Computed values

Calculations on zinc metastannate (ZnSnO3) (R32) with PBE (remark: without LO-TO splitting) yield a highest optical phonon frequency at Γ of 620 cm-1.
With PET-OMAD-S (machine-learned potential), we obtain for PdCd7 (Pmm2) a heat of formation of -0.1 eV atom⁻¹.
With PBE, we obtain for K2ZrWO6 (P4/mmm) an atomic volume of 14 Å^3/atom.
Calculations on cadmium sulfide (CdS) (P63/mmc) with TPSS (remark: doubtful: it includes the strain energy of another functional's geometry) yield a total energy per atom referenced to the zinc-blende (B3) structure of 100.8 meV per atom.
Calculations on a 2D form of ordered W0.5Mo0.5S2 with HSE06 yield a calculated min. direct gap of 2.239 eV.
With rev-vdW-DF2, we obtain for MoSeTe (P-6m2) (-2% biaxial strain in the (0001) plane) an atomic volume of 22 Å^3/atom.
With PBEsol, we obtain for GeSi5 (P3m1) ((0001)-plane biaxial strain: +1.5%) an atomic volume of 21 Å^3/atom.
Calculations on Mo3ReTe8 (Pmm2) with r²SCAN+rVV10 yield a density of 8.039 g cm⁻³, a mean NN distance of 2.704 angstrom, an a of 3.497 angstrom, a cell parameter along the b axis of 14.31 angstrom, a c lattice constant of 6.169 angstrom and a Te-site bond length averaged over the 3 nearest neighbours of 2.726 angstrom.
With MACE-MPA-0 (machine-learned potential), we obtain for BeZnS2 (P3m1) (+1.5% biaxial strain in the (0001) plane) an E_strained − E_unstrained of 3.862 meV per atom and a mean in-plane stress (negative in compression) of 2.335 GPa.
Calculations on a sheet of Al2SeS (+3% biaxial strain in its plane) with RPBE yield a calculated energy band gap of 1.9 eV.
With PBE, we obtain for CaGa2 (R-3m) an atomic volume of 25 Å^3/atom.
Calculations on cubic aluminum arsenide with CHGNet 0.3.0 (machine-learned potential) yield an atomic volume of 24 Å^3/atom. In experiments on it, the volume is 22.67 Å³/atom (diffraction).
Calculations on SrLuAl4Ge4 (P2/m) (+1.6% biaxial strain in the (001) plane) with PBEsol yield an electronic density of states near the Fermi level (within about 0.2 eV) of 0.234 states/eV per atom.
With PW91, we obtain for sodium bismuth titanate (NaBiTi2O6) (P4mm) ((001)-plane biaxial strain: +0.5%) (remark: doubtful) an electron band mass of 0.88 m_0.
With r2SCAN, we obtain for Pt2Pd3Ge2Sn3 (P3m1) a calculated energy band gap of 0.0 eV.
Calculations on Pt4Pd2GeSi2 (Immm) (-1.5% uniaxial deformation along [010]) with PBE yield an electronic density of states near the Fermi level (within about 0.2 eV) of 0.285 states/eV per atom, an E_strained − E_unstrained of 1.151 meV per atom and a tension-positive uniaxial stress of -1.609 GPa.